Simulation summary

| formula | space group | system | functional | remark | result | lab value |
|---|---|---|---|---|---|---|
| CdHgZnS3 | P3m1 | -1% biaxial strain in the (0001) plane | PBE0@PBE | - | theoretical minimum direct band gap 2.073 eV | - |
| C2Si | P3m1 | - | r²SCAN | without LO-TO splitting | maximum zone-center phonon frequency (no LO-TO splitting) 1131 cm^-1 | - |
| CoFe3 | P4/mmm | - | PW91 | - | theoretical bandgap 0.0 eV | - |
| As1 Ga4 In2 P5 | Cm | uniaxial strain ε = -1.2% along [100] | revPBE | - | conduction-band effective mass 0.12 m0 | - |
| Ga2 Y1 | P6/mmm | - | GGA-PBEsol | - | mean atomic volume 20 A^3/atom | volume = 21.10 Å³/atom (diffraction) |
| β-tridymite silicon(IV) oxide | - | uniaxial strain ε = +1.2% along [11-20] | GGA-PBEsol | - | mean atomic volume 17 A^3/atom | unstrained SiO2 (P63/mmc): volume = 15.23 Å³/atom (diffraction) |
| Ge2 Hf1 O8 Sn1 | I-4 | - | PW91 | - | conduction-band effective mass 0.29 m0 | - |
| dipotassium hexafluorotitanate (K2TiF6) | P-3m1 | strained +3% in shear between [11-20] and [1-100] | GGA-PBEsol | - | lowest zone-center optical phonon frequency (negative if imaginary) 36.77 cm^-1; average electronic part of the relative permittivity 2.331; directionally averaged long-wavelength refractive index 1.527 | unstrained K2TiF6 (P-3m1): refractive index = 1.475 (at 589 nm) |
| ordered Si0.125Ge0.875 | P3m1 | - | r²SCAN | - | theoretical minimum direct band gap 0.370 eV | - |
| cubic disodium molybdate | - | +0.75% biaxial strain parallel to (111) | PET-MAD-S 1.6 (machine-learned potential) | - | strain energy 0.434 meV per atom; average in-plane stress (tensile positive) 0.706 GPa | - |
| ordered Mg0.5Zn0.5S0.75Se0.25 | P3m1 | +1.6% biaxial strain parallel to (0001) | SevenNet-l3i5+D3(BJ) (machine-learned potential) | - | strain energy 3.673 meV per atom; average in-plane stress (tensile positive) 1.657 GPa | - |
| ordered In0.5Al0.5As0.5Sb0.5 | P-4m2 | - | MACE-MPA-0 (machine-learned potential) | - | E_form -0.2 eV/atom | - |
| rock-salt strontium monotelluride | - | - | CHGNet 0.3.0 (machine-learned potential) | - | mean atomic volume 38 A^3/atom | - |
| Al2 Ge4 O11 | P-1 | - | MACE-MPA-0+D3(BJ) (machine-learned potential) | - | bulk modulus 47 GPa | - |
| BiSbO4 | P21/c | -4.5% biaxial strain in the (001) plane | GGA-PBEsol | doubtful | hole effective mass (harmonic mean over directions) 1.131 m0; strain energy 15.59 meV per atom | - |
| Re4S5Se3 | Cm | - | PBE+D3(BJ) | - | mean density of states in a window of roughly ±0.4 eV centred on EF 0.292 states/eV per atom | - |